Simulation summary

| Compound | Symmetry | System | Method | Remark | Average volume per atom [Å³/atom] | lab value |
|---|---|---|---|---|---|---|
| tetragonal Ti2MoNi | No. 123 | - | DFT-LDA | - | 13.8 | - |
| monoclinic LiGaSTe | No. 9 | - | hybrid DFT (HSE06) | - | 24.6 | - |
| tetragonal ZrTiSi | No. 129 | - | hybrid DFT (HSE06) | - | 17.7 | - |
| TaNO | C2/m | -1.6% biaxial strain in the (100) plane | DFT (r2SCAN) | - | 13.3 | unstrained TaNO (C2/m): volume = 13.51 Å³/atom (diffraction) |
| hexagonal ZnS | No. 186 | uniaxial strain ε = +2.25% along [1-100] | Stillinger-Weber (force field) | - | 19.9 | unstrained ZnS (16-layer polytype, P63mc): volume = 19.78 Å³/atom (diffraction) |
| B5N3As2 | Cm | - | MACE-MPA-0 (machine-learned potential) | doubtful: it relaxed to a cell whose proportions differ from the given one's by over 8% | 8.7 | - |
| Ruddlesden–Popper Sr3Ru2O7 | No. 139 | - | MACE-MPA-0 (machine-learned potential) | - | 13.5 | volume = 12.96 Å³/atom (diffraction) |
| monoclinic CuAg2VS3Se | No. 8 | - | vdW-DF3-opt2 | - | 23.7 | - |
| rhombohedral Pd3Te8 | No. 148 | uniaxial strain ε = +2.4% along [0001] | DFT (PBEsol) | - | 24.7 | - |
| Co2AgNi5 | P2 | - | EAM (force field) | - | 11.9 | - |
| orthorhombic Sn2C5Si | No. 25 | - | DFT (r2SCAN) | - | 13.0 | - |
| C14H10N4O4 | P-1 | at 1 GPa | rVV10 | - | 9.6 | C14H10N4O4 (P-1) at ambient pressure: volume = 10.53 Å³/atom (298 K, diffraction) |